Computed values

HgZn4STe4 (space group R3m), +1% uniaxial strain along [1-100], other dimensions held by r2SCAN meta-GGA => theoretical band gap 0.24 eV
WRhPt (space group Imm2) by MS-PBEl => theoretical band gap 0.00 eV
Pb5Au2O8 (space group I4/mmm), on the lattice of Ba5Au2O8 by SG4 => theoretical band gap 0.00 eV
tungstenite (tungsten disulfide) (space group P6<sub>3</sub>/mmc) by DFT-LDA => theoretical band gap 0.93 eV [experiment: band gap = 1.4 eV (layered van der Waals crystal, 300 K, ionic liquid-gated ambipolar transistor transfer curves)]